According to DFT (PBEsol), monoclinic GeBiTe2(110) (space group P2/m) (6.2 Å thick layer) (remark: doubtful) has an average DOS within approximately ±0.2 eV of the Fermi level of 0.213 states/eV per atom. At the DFT (PBE) level, a (0001) thin film of metallic silver (roughly 14 Å in thickness, outermost Ag sites occupied by Fe) shows an average DOS within approximately ±0.2 eV of the Fermi level of 1.051 states/eV per atom and a spin polarisation near the Fermi level of -68.44 %. According to HSE06@PBE, a nanosheet of trigonal WSSe (space group P-3m1) (N = 4 layers) has an electron affinity χ of 3.3 eV. According to DFT (PBEsol), orthorhombic WRuO4(100) (space group Cmmm) (6.8 Å thick layer) has a specific surface energy of 1.3 J/m2. At the vdW-DF2 level, neutral interstitial O (O(i)) in wurtzite cuprous hydride (48-atom supercell) shows a computed largest spacing between adjacent energy levels near the Fermi level of 1.069 eV and a computed ε(lowest unoccupied) − ε(highest occupied) of 1.069 eV. According to DFT (LDA), AlInB2N4 (space group Cm) has an average electron effective mass of 0.32 m0. According to PW91, alpha-PbO2-type tin(IV) oxide(100) (space group Pbcn) (7.2 Å thick layer) (remark: doubtful: it includes the strain energy of another functional's geometry) has a specific surface energy of 1.6 J/m2. At the DFT (PBE) level, orthorhombic Cs2Se3(100) (space group Cmc21) (4.1 Å thick layer) shows a specific surface energy of 0.2 J/m2. According to DFT (PBEsol), cubic Mg2OsH6(111) (space group Fm-3m) (7.6 Å thick layer) has an ionization potential of 5.2 eV. At the MS2 level, cubic KLiTaNbO6 (space group F-43m) (remark: doubtful) shows an average electron effective mass of 0.41 m0. At the PBE+D3(BJ) level, cubic KSF(110) (space group Fm-3m) (11.5 Å thick layer) shows an electron affinity χ of 1.4 eV. At the DFT (r2SCAN) level, a neutral Al-on-Ga antisite (Al(Ga)) (site 1 of 2) in rhombohedral InGa2AlSb4 (space group R3m) (supercell size: 32 atoms, reference: pure elements) shows a defect formation enthalpy ΔHf of -0.1 eV. According to rSCAN, Cl substituting for N (next to 4 Ta and 2 W) in TaWN2 (space group Pmm2) (1 in 16) (remark: doubtful: it includes the strain energy of another functional's geometry) has a substitution energy of 6.2 eV. At the r2SCAN+rVV10 level, a nanosheet of rhombohedral dithallium oxide (space group R-3m) (N = 4 layers) shows a cleaving energy of 0.4 J/m2. According to LAK, orthorhombic ditantalum pentoxide(010) (space group Cmmm) (6.6 Å thick layer) has an electron affinity χ of 3.4 eV. In experiments on Ta2O5 (phase not stated), the electron affinity is 3.3 eV. At the DFT (PBEsol) level, tetragonal RuCuAl4(101) (space group P4/mmm) (6.7 Å thick layer) shows an average distance from each atom to its closest neighbor of 2.440 angstrom, a film thickness (nucleus to nucleus) of 4.590 angstrom and a minimum distance between any two atoms of 2.414 angstrom. According to MACE-MPA-0+D3(BJ) (machine-learned potential), monoclinic Al3AsP2O12 (space group C2) has a polycrystalline shear wave velocity of 3.261 km s⁻¹ and an elastic Debye temperature θD of 449.7 K. At the DFT (PBEsol) level, a nanosheet of In5GaSe6 shows a ΔE_mix vs. isostructural 2D GaSe and 2D InSe of 2.854 meV atom⁻¹. At the DFT (PBE) level, orthorhombic NbTiO4(010) (space group Cmmm) (10.2 Å thick layer) shows an average distance from each atom to its closest neighbor of 1.946 angstrom, a film thickness (nucleus to nucleus) of 9.412 angstrom and a minimum distance between any two atoms of 1.833 angstrom. At the DFT (PBEsol) level, tetragonal Hf2GeSiO8 (space group I-4) shows a V/N of 10 A^3/atom. According to AM05, cubic SiSn (space group Fm-3m) (remark: doubtful) has an average DOS within approximately ±0.4 eV of the Fermi level of 0.627 states/eV per atom. According to rev-vdW-DF2, a nanosheet of trigonal Sc2Ge2S5 (space group P-3m1) (1L nanosheet) has an electron affinity χ of 5.2 eV. According to HSE06@PBE, a nanosheet of rhombohedral ZnSnBr6 (space group R3) (1L nanosheet) has an electron affinity χ of 4.9 eV. According to DFT (r2SCAN), trigonal Pt2Ga3(0001) (space group P-3m1) (15.8 Å thick layer) has a work function φ of 4.5 eV. At the DFT (PBEsol) level, the (010) surface of Hf3C2N (space group Immm) (4.6 Å film) (remark: doubtful) shows an average DOS within approximately ±0.2 eV of the Fermi level of 0.207 states/eV per atom. At the DFT (PBEsol) level, tetragonal RuAl2(100) (space group I4/mmm) (6.3 Å thick layer) shows a computed bandgap energy of 0.0 eV. As measured, bulk RuAl2 (Fddd) has a band gap of 0.3 eV (polycrystal, 95% dense, Arrhenius fit of resistivity above 500 K). According to DFT (r2SCAN), Bi at the Mo position (Bi(Mo)) (site 2 of 3) in orthorhombic WMo3Se8 (space group Pmm2) (on 1 of 6 sublattice sites) (remark: doubtful: it includes the strain energy of another functional's geometry) has a substitution energy of 5.5 eV. At the PBE+D3(BJ) level, hexagonal VPBr (space group P63mc) shows a lattice parameter along the a axis of 3.275 angstrom, a unit-cell parameter c of 11.72 angstrom, a D_calc of 4.935 g cm⁻³, an average distance from each atom to its closest neighbor of 2.418 angstrom and an average layer spacing d_avg of 5.863 angstrom. At the DFT (r2SCAN) level, rhombohedral Pd4SeS7 (space group R3) shows an E_form of -0.3 eV per atom. At the DFT (PBEsol) level, cubic cupric telluride(110) (space group Fm-3m) (9.5 Å thick layer) shows an average DOS within approximately ±0.2 eV of the Fermi level of 0.469 states/eV per atom. According to DFT (PBEsol), orthorhombic Ag3Sb(100) (space group Pmmn) (4.8 Å thick layer) has a work function φ of 4.4 eV. According to PW91, clinopyroxene magnesium metagermanate(001) (7.6 Å thick layer) has an ionization potential of 6.4 eV.